First-principles data

In the lab, SnS2 (P-3m1) shows a formation enthalpy of -153.6 kJ/mol (298 K). tin disulfide [No. 122] was studied in PBEsol, where its formation energy per atom equals -0.32 eV atom⁻¹. Within r2SCAN+rVV10, HfTaO₄ [No. 10] (remark: doubtful: it includes the strain energy of another functional's geometry) is found to have a formation energy per atom of -3.05 eV atom⁻¹. Within r²SCAN, L12 TaRh₃ is found to have a formation energy per atom of -0.65 eV atom⁻¹. NbMoAs₂ [No. 7] (2 + 2 superlattice) was studied in PBEsol, where its formation energy per atom equals -0.50 eV atom⁻¹. Within PET-OMat-S (machine-learned potential), K₂InGaS₄ [No. 5] (1 + 1 superlattice) is found to have a formation energy per atom of -0.95 eV atom⁻¹. Zr6Ge2N [P-31m] was studied in PBEsol, where its formation energy per atom equals -0.57 eV atom⁻¹. Within PBEsol, La2Ir3NiAs2P2 [P2] (2 + 2 superlattice) is found to have a formation energy per atom of -0.95 eV atom⁻¹. Cr₂Fe₄CoRu [No. 115] (1 + 1 superlattice) was studied in PBEsol (remark: doubtful), where its formation energy per atom equals 0.10 eV atom⁻¹. MgCdSc₄O₂ [No. 166] (1 + 1 superlattice) was studied in SevenNet-l3i5 (machine-learned potential), where its formation energy per atom equals -1.39 eV atom⁻¹. CrTi₂HfC₂N₂ [No. 8] (4 + 4 superlattice) was studied in MS-B86bl (remark: doubtful: it includes the strain energy of another functional's geometry), where its formation energy per atom equals -0.99 eV atom⁻¹. Ca₂SnPbAsP [No. 6] (2 + 2 superlattice) was studied in PBEsol, where its formation energy per atom equals -0.71 eV atom⁻¹. Y₂InGaC₂O₂ [No. 156] (1 + 1 superlattice) was studied in MACE-MPA-0 (machine-learned potential), where its formation energy per atom equals -1.27 eV atom⁻¹. Within PET-OMat-S (machine-learned potential), Rh₂PtAl₄ [No. 166] is found to have a formation energy per atom of -0.93 eV atom⁻¹. Within r²SCAN, TiWCoCu [No. 6] (remark: doubtful) is found to have a formation energy per atom of 0.05 eV atom⁻¹. Ta₃Nb₃Zn₂ [No. 148] (2 + 2 superlattice) was studied in MS-B86bl (remark: doubtful: it includes the strain energy of another functional's geometry), where its formation energy per atom equals 0.04 eV atom⁻¹. Within LDA, SnMgSeTe [No. 186] (remark: doubtful: it includes the strain energy of another functional's geometry) is found to have a formation energy per atom of -0.58 eV atom⁻¹. Hf₂CrZn [No. 123] was studied in MACE-MPA-0 (machine-learned potential), where its formation energy per atom equals -0.07 eV atom⁻¹. PdAg₂Au₂ [No. 59] (2 + 2 superlattice) was studied in optB86b-vdW (remark: doubtful: it includes the strain energy of another functional's geometry), where its formation energy per atom equals -0.07 eV atom⁻¹. MgCo2Zn3SnSi [P3m1] (1 + 1 superlattice) was studied in MACE-MPA-0 (machine-learned potential), where its formation energy per atom equals -0.10 eV atom⁻¹. Within PET-MAD-S 1.6 (machine-learned potential), InGa₂AsPSb [No. 25] (1 + 1 superlattice) is found to have a formation energy per atom of -0.32 eV atom⁻¹. CaAu2Sn2 [C2/m] was studied in PBEsol, where its formation energy per atom equals -0.52 eV atom⁻¹. Within r²SCAN, TiNbCu₄Al₂ [No. 123] (2 + 2 superlattice) is found to have a formation energy per atom of -0.19 eV atom⁻¹. Within AM05, Sc₂AuTl [No. 123] (remark: doubtful: it includes the strain energy of another functional's geometry) is found to have a formation energy per atom of -0.57 eV atom⁻¹. CuAuS2F2 [P2/m] (1 + 1 superlattice) was studied in SCAN+rVV10 (remark: doubtful: it includes the strain energy of another functional's geometry), where its formation energy per atom equals -0.64 eV atom⁻¹. Within r²SCAN, Cu₂TlInSe₄ [No. 17] (2 + 2 superlattice) is found to have a formation energy per atom of -0.43 eV atom⁻¹. Within SCAN+rVV10, chalcopyrite magnesium silicon phosphide [No. 122] is found to have a formation energy per atom of -0.52 eV atom⁻¹. Within PET-OMat-S (machine-learned potential), Mg₂PN₃ [No. 36] is found to have a formation energy per atom of -1.00 eV atom⁻¹. In4SeS [R-3m] (2 + 2 superlattice) was studied in PBEsol, where its formation energy per atom equals -0.29 eV atom⁻¹. CdTeSe₂ [No. 12] was studied in r²SCAN, where its formation energy per atom equals -0.28 eV atom⁻¹. LaAg₂AlIn [No. 107] (1 + 1 superlattice) was studied in LDA (remark: doubtful: it includes the strain energy of another functional's geometry), where its formation energy per atom equals -0.35 eV atom⁻¹. Measurements on Ni3Sn (P63/mmc) find a formation enthalpy of -93.8 kJ/mol. Within MACE-MPA-0 (machine-learned potential), Ni₃Sn [No. 59] is found to have a formation energy per atom of -0.17 eV atom⁻¹. Within vdW-DF2, Mn₂FeCo [No. 12] (2 + 2 superlattice) (remark: doubtful: it includes the strain energy of another functional's geometry) is found to have a formation energy per atom of 0.13 eV atom⁻¹.